Calculated properties

When AgLi (I4$_1$/amd) is calculated with DFT-r2SCAN (remark: the lattice has imaginary phonons at 295 K in one or more functionals), the a is 4.627 angstrom and the unit-cell parameter c is 6.149 angstrom. Experiment gives it a = 3.961, c = 8.283 Å (powder diffraction).
When O-site N complexed with Hf-site Si in m-HfO$_2$ (charge +2, spin 1/2, on the O site with 3 Hf at a mean 2.08 Å, about C1 symmetry) is calculated with DD-PBE0 on HSE06 geometries, the sum of Hf atomic spin populations is 0.00 electrons, the sum of N atomic spin populations is 0.73 electrons, the sum of O atomic spin populations is 0.27 electrons and the sum of Si atomic spin populations is 0.00 electrons.
We ran RPBE//rev-vdW-DF2 on breakdown of CCHCHCHC(C)CC already adsorbed on molybdenum (321) into CCHCHCHCC* and C2* and found that its forward activation barrier from the adsorbed reactant is 0.34 eV.
When N$_2$ on fully dehydroxylated α-quartz SiO$_2$(0001), closed by siloxane bridges (coverage 0.70 per nm², intact) is calculated with HSE06-D3//r2SCAN+rVV10 (remark: not checked against measurements), the adsorption energy (negative if bound) is -0.14 eV.
When a Ga atom (neighbours O at 1.78, 1.81 and 1.90 Å; nearest metal Zn at 2.77 Å; 1.73 Å from the defect) with the most spin in its sphere at an O vacancy (charge +1; the missing O was bonded to 2 Ga and 1 Zn; nearest metals Ga at 1.7 Å, Ga at 1.8 Å, Zn at 2.0 Å, In at 3.7 Å and Zn at 3.8 Å) in am-InGaZnO$_4$ is calculated with LAK on r2SCAN geometries (remark: not checked against measurements; a learned potential made the glass; the isotropic part lacks core polarization; this form is never the stable one in HSE06), the Fermi contact term of the ⁶⁹Ga nucleus is 1096 MHz, the ⁶⁹Ga hyperfine tensor principal component with the smallest absolute value is 1039 MHz, the intermediate-magnitude principal component of the gallium-69 hyperfine interaction is 1042 MHz and the ⁶⁹Ga hyperfine principal value (largest in magnitude) is 1207 MHz.
When a Ga substitutional complexed with a C interstitial defect in diamond cubic Si (net spin 1 μB at charge 0 and 0 μB at charge -1, in a metastable form at charge 0) is calculated with DD-r2SCAN (remark: such values missed their lab check), the vertical emission energy for radiative capture of an electron by the defect in charge state 0 is 0.37 eV, the E$_{abs}$ for electron photoemission to the conduction band from q = -1 (vertical) is 0.58 eV, the E$_{em}$^vert (h⁺ capture, initial q = -1) is 0.57 eV and the vertical photoionisation energy for hole release from charge state 0 is 0.78 eV.
When SiH$_2$Cl$_2$ on p(2×2)-O/Ru(0001), 0.25 ML O in hcp hollows (coverage 0.99 per nm², intact) is calculated with vdW-DF2 (remark: not checked against measurements; at best metastable, as a reacted form is lower in r2SCAN+rVV10), the adsorption energy (negative if bound) is -0.47 eV.
When a stack of MoS2, WS2 and WS2 (bottom to top) in AbA BcB CbC stacking (sites lettered from the bottom, anions in capitals, strained to a common lattice) is calculated with DFT (LDA) (remark: not checked against measurements), the calculated E$_{gap}$ is 0.99 eV.
We ran ωB97X-D3(BJ) on gaseous BCl2(OH2) (name: aquadichloroboron) and found that its zero-point energy E$_{ZP}$ is 0.841 eV, its ω$_{min}$ (harmonic) is 50 cm-1 and its ω$_{max}$ (harmonic) is 3794 cm-1.
We ran DFT-PBEsol on Ti_5 on clean TiN(100) (lowest form found, unreacted with the surface) (remark: the same calculation in r2SCAN+rVV10 missed its lab check) and found that its island binding energy per atom with respect to well-separated adatoms (> 0 if bound) is 1.42 eV, its adatom detachment energy (one atom, final state an isolated adatom) is 1.30 eV, its E$_f$/atom, referenced to the bulk metal is 0.95 eV, its E$_b$/n relative to isolated gas-phase atoms (positive = bound) is 4.87 eV and its fragmentation energy into adsorbed clusters of 3 and 2 atoms is 2.40 eV.
When an O atom (neighbours Zn at 1.99 Å (which has 4 O), In at 2.09 Å (5 O), In at 2.18 Å (6 O)) in amorphous In-Zn oxide (In:Zn = 1:2) (defect-free, quenched sample 1) is calculated with DFT-r2SCAN (remark: not checked against measurements; a learned potential made the glass), the initial-state chemical shift of the O 1s binding energy from its mean in the defect-free film is -0.34 eV.
We ran DD-RSH-CAM on H on Ge's site in diamond-cubic Ge (Fd-3m) (remark: an unsure finite-size correction; may be too deep; a charge may not be stable; this method missed its lab check on levels) and found that its full width at half maximum of the emission band at 300 K for hole capture at charge -2 is 0.17 eV.
We ran HISS on H_i in a-Ga-Zn-O (Ga:Zn = 2:1) (168-atom sample no. 8) (remark: a learned potential made the glass; not checked against measurements) and found that its conduction band minimum minus the (+1/-1) transition level from the lowest formation energy over sites in each charge state (only the hydride included for -1) is 0.24 eV and its E$_{CBM}$ − ε(+1/-1), each charge state in its own ground-state site is 0.27 eV.
When an O atom (bonded to 2 In and 1 Ga; to 2 In and 2 Ga without the defect; 3.12 Å from the defect) at interstitial H (charge -1; as H on metal; nearest metals Ga at 1.7 Å, In at 2.0 Å, In at 2.7 Å, Ga at 3.0 Å and In at 3.6 Å) in amorphous In-Ga oxide (In:Ga = 1:1) is calculated with LAK on r2SCAN geometries (remark: such values missed their lab check; a learned potential made the glass; usually not the lowest form at this charge), the ¹⁷O quadrupolar coupling constant C_Q is 4.85 MHz.
We ran a collision-limit estimate on ωB97M(2)//PBE0-D3(BJ) on the gas-phase reaction SeMePh → SeMe + Ph (remark: not checked against measurements) and found that its upper-bound log10 k(p→∞) at 200 °C, with k in s⁻¹ is -16.4, its upper-bound log10 k(p→∞) at 300 °C, with k in s⁻¹ is -10.3 and its upper-bound log10 k(p→∞) at 400 °C, with k in s⁻¹ is -6.0.
When gaseous Ca(allyl)⁻ (singlet, anion of: (allyl)calcium) is calculated with ωB97X-D3(BJ), the Hirshfeld charge of the calcium atom is -0.42 e and the net charge on the allyl group from Hirshfeld population analysis is -0.58 e.
When the reaction cyclo[CH(O)CH2CH2CHCHCH2CH2CH]* + O* → cyclo[CCH2CH2CHCH(O)CH2CH2CH]* + OH* on Ir(211) is calculated with rev-vdW-DF2 (remark: this method missed its lab check; a lower path, on which other bonds change too, may exist), the E$_{act}$ vs. separately adsorbed reactants is 1.79 eV.
We ran rev-vdW-DF2 on Ge_Si in Mo$_3$Si(110) (Si termination, depth 3.2 Å) (remark: this method missed its lab check on pure metals) and found that its substitution energy E$_{sub}$ (Ge on the Si site, elemental solid reference states) is 0.64 eV.
When gaseous SiEt4 (name: tetraethylsilane) is calculated with ωB97M-V without VV10//ωB97X-D3(BJ) (remark: not checked against measurements), the mean static electronic polarisability is 18.6 Å^3.
When the step in which adsorbed Al(CH$_3$)$_3$Cl and adsorbed RuCl(CO)$_3$ react to give adsorbed Ru(CH$_3$)Cl(CO)$_3$ and adsorbed Al(CH$_3$)$_2$Cl on Al-terminated RuAl(100) is calculated with optB88-vdW//rev-vdW-DF2 (remark: the same calculation in rev-vdW-DF2 missed its lab check; an adsorbate has partly split), the E$_{act}$ vs. separately adsorbed reactants is 1.15 eV.
When outward migration of atomic nitrogen at the aluminum-terminated (110) surface of Al$_3$Ta (1.4 N atoms/nm², from its most stable site 2.15 to 4.3 Å deep to that up to 2.15 Å deep) is calculated with RPBE + harmonic transition-state theory on rescaled rev-vdW-DF2 geometries and vibrations (remark: not checked against measurements), the decadic logarithm of the 200 °C rate coefficient in s⁻¹ is 2.0, the decadic logarithm of the 300 °C rate coefficient in s⁻¹ is 3.9 and the decadic logarithm of the 400 °C rate coefficient in s⁻¹ is 5.3.
When gaseous Mo(acac)2⁺ (quartet, cation of: bis(acetylacetonato)molybdenum) is calculated with ωB97X-D3(BJ), the Hirshfeld charge of the molybdenum atom is 0.81 e, the Hirshfeld charge on each acetylacetonato ligand is 0.10 e, the Mo Hirshfeld spin population is 2.58 and the Hirshfeld spin population on each acetylacetonato ligand is 0.21.
We ran ωB97M-V/SMD//B3LYP-D4 on the aqueous cleavage of the Ge-O bond of Ge(OH)3-OH by F⁻ (3 further explicit waters, etchant at 1 mol/L, an alternative to the lowest path found, associative path) (remark: this method missed its lab check) and found that its Gibbs free energy of activation ΔG‡ at 25 °C for the greatest climb from the reactants or any previously reached minimum is 71.3 kJ mol⁻¹.
We ran DFT-r2SCAN on an O atom (bonded to 1 In and 3 Zn; 3.40 Å from the defect) at interstitial H (charge -1; as a hydroxyl; nearest metals Zn at 2.3 Å, Zn at 2.4 Å, Zn at 2.5 Å, In at 2.5 Å and Zn at 2.7 Å) in a-InGaZnO (In:Ga:Zn = 2:1:3) (remark: such values missed their lab check; a learned potential made the glass; it may ionize in a larger cell; metals trap two of the electrons, and in HSE06 such forms are almost never as stable as charge +1; includes a lasting rearrangement of the glass) and found that its ¹⁷O quadrupolar coupling constant C_Q is 3.56 MHz and its electric field gradient asymmetry parameter is 0.65.
We ran LAK + defect scattering theory on interstitial S in Al (Fm-3m) and found that its dilute-limit defect resistivity per at.% is 4.81 μΩ cm per at.%.
When the gas-phase reaction GaHF2 → GaF2 + H is calculated with CCSD(T)//PBE0-D3(BJ) (remark: not checked against measurements), the bond dissociation enthalpy, ΔH_298 is 342.6 kJ mol⁻¹.